First-principles data

We ran DFT (r2SCAN) on VMoAs<sub>2</sub> (P3m1) and found that its density of electronic states g(E) within roughly 0.2 eV on either side of the Fermi level is 0.622 states/eV per atom. We ran DFT-LDA on BaPbN<sub>2</sub>C<sub>2</sub>S<sub>2</sub>Cl<sub>2</sub> (Pm) (uniaxial strain ε = -2.4% along [010]) (remark: doubtful) and found that its harmonic average of the effective mass of holes over crystal directions is 0.962 m0. When greenockite (CdS) (ε<sub>biax</sub> = +3% in the (0001) plane, all other strains zero) is calculated with DFT-LDA (remark: without LO-TO splitting), the highest-frequency Γ mode without LO–TO splitting is 295 cm^-1. In the lab, CdS (F-43m) shows a highest zone-centre phonon of 246 cm⁻¹ (film, 4.1 nm, 100 K, in situ resonant Raman). We ran rSCAN on Ga<sub>2</sub>AlSb<sub>3</sub> (Cm) (remark: doubtful: it includes the strain energy of another functional's geometry) and found that its ΔH<sub>f</sub> is -0.26 eV atom⁻¹. When ZrTi<sub>3</sub>V<sub>2</sub>N<sub>6</sub> (Pmm2) (+1.6% (001) biaxial strain) is calculated with DFT (PBEsol), the average volume per atom is 9.7 Å³ per atom. We ran DFT (r2SCAN) on ε-FeSi-type NiSi and found that its average volume per atom is 11.1 Å³ per atom. When NiSi (Pnma) is measured, the volume is 12.10 Å³/atom (diffraction). We ran rVV10 on Si<sub>7</sub>C<sub>9</sub> (Pmm2) (remark: without LO-TO splitting) and found that its highest-frequency Γ mode without LO–TO splitting is 1256 cm^-1. We ran revTPSS on AgLuS2 (R-3m) and found that its conduction-band effective mass is 0.52 m0. We ran HSE06@PBE on BaAl2SnO6 (I-42m) and found that its computed band gap is 2.35 eV. We ran DFT (r2SCAN) on WTeO<sub>6</sub> (P4mm) (remark: doubtful: it includes the strain energy of another functional's geometry) and found that its ΔH<sub>f</sub> is -1.60 eV atom⁻¹. When Mn<sub>3</sub>Sn (P6<sub>3</sub>/mmc) (opposite spins on successive (0001) layers) is calculated with DFT (PBEsol), the net magnetic moment μ is 0.00 μ_B/atom. We ran rigid-ion Morse (force field) on CoZn<sub>5</sub>O<sub>6</sub> (Cm) (remark: not the ground state; without LO-TO splitting) and found that its highest-frequency Γ mode without LO–TO splitting is 659 cm^-1. We ran DFT (PBEsol) on SnGe<sub>3</sub>Si<sub>12</sub> (Cm) (+0.8% (100) biaxial strain) and found that its longest Ge bond length in the first coordination shell is 2.449 Å and its out-of-plane strain normal to (100) is -0.506 %. When Ga<sub>2</sub>BC<sub>2</sub> (I4/mmm) is calculated with MACE-MPA-0 (machine-learned potential) (remark: without LO-TO splitting), the highest-frequency Γ mode without LO–TO splitting is 1403 cm^-1. When Sc<sub>3</sub>In<sub>3</sub>AlN<sub>7</sub> (Cm) is calculated with DFT (PBEsol), the ΔH<sub>f</sub> is -0.95 eV atom⁻¹. We ran BLYP on Hf<sub>3</sub>ZrO<sub>8</sub> (P-4m2) (remark: doubtful) and found that its harmonic average of the effective mass of holes over crystal directions is 1.232 m0.